Calculated properties

IrAl3 (space group P63/mmc) (-3% biaxial strain in the (0001) plane) was studied in r²SCAN+SOC, where its mean density of states in a window of roughly ±0.2 eV centred on EF equals 0.203 states/eV per atom, its strain energy Es equals 41.69 meV/atom and its ⟨σ∥⟩ (tension positive) equals -15.57 GPa. Within LAK, CsRbO6Br2 (space group R3m) (remark: doubtful: it includes the strain energy of another functional's geometry) is found to have a RbO3Br–CsO3Br mixing energy (R3m endmembers as reference) of 5.637 meV/atom. ZrTiW2N4 (space group I-4m2) (on the lattice of ZrTiNb2N4) was studied in PBEsol, where its mean density of states in a window of roughly ±0.2 eV centred on EF equals 0.552 states/eV per atom. K2NaRhF6 (space group Fm-3m) was studied in PET-OMat-S (machine-learned potential), where its atomic volume equals 15 A^3/atom. In experiments on it, the volume is 14.62 Å³/atom (diffraction). TaNbN2 (space group P-6m2) (2:2 superlattice) was studied in PET-OMat-S (machine-learned potential), where its atomic volume equals 11 A^3/atom. hcp Cd (space group P63/mmc) was studied in PET-OMat-S (machine-learned potential), where its polycrystalline shear modulus in the Voigt-Reuss-Hill approximation equals 8.05 GPa, its polycrystalline Young's modulus (Hill) equals 22.68 GPa, its single-crystal elastic constant C11 equals 60.49 GPa, its single-crystal elastic constant C12 equals 44.58 GPa, its single-crystal elastic constant C13 equals 33.90 GPa and its single-crystal elastic constant C33 equals 41.89 GPa. As measured, Cd (P63/mmc) has a shear modulus of 24.52 GPa (hcp (A3)), a Young's modulus of 62.6 GPa (hcp), a C11 of 114.1 GPa (hcp (Mg type), single crystal), a C12 of 39.8 GPa (hexagonal, single crystal, 293 K, isothermal), a C13 of 39.9 GPa (single crystal, 300 K) and a C33 of 51.3 GPa (hexagonal, single crystal, 293 K, isothermal). Within PBEsol, B2 TiRu (space group Pm-3m) is found to have an atomic volume of 14 A^3/atom. Measurements on it find a volume of 14.42 Å³/atom (diffraction). Pd2CuAu (space group P3m1) was studied in PBEsol, where its electrical resistivity at 300 K equals 6 uOhm cm. Within LDA, AlB2P2As (space group I-4m2) is found to have a single-crystal elastic constant C13 of 73.28 GPa, a single-crystal elastic constant C33 of 257.3 GPa, a single-crystal elastic constant C44 of 106.8 GPa, a Poisson's ratio (Hill) of 0.200, a HV (empirical estimate) of 14.29 GPa and a longitudinal sound velocity vl (polycrystalline) of 8.479 km s⁻¹. body-centered cubic Li (-2.25% (111) biaxial strain, out-of-plane dimension fixed) was studied in LDA, where its in-plane ρ0 × λ (⊥ c) equals 9.081 10⁻¹⁶ Ω m², its out-of-plane (c-axis) ρλ product equals 9.216 10⁻¹⁶ Ω m², its strain energy Es equals 2.415 meV/atom and its ⟨σ∥⟩ (tension positive) equals -1.018 GPa. KSbO3 (space group R-3) was studied in PET-OMAD-S (machine-learned potential), where its compression modulus equals 68 GPa. antiperovskite K3AuO (biaxially strained by -0.5% in the (001) plane) was studied in PBE0@PBE, where its calculated bandgap energy equals 2.6 eV.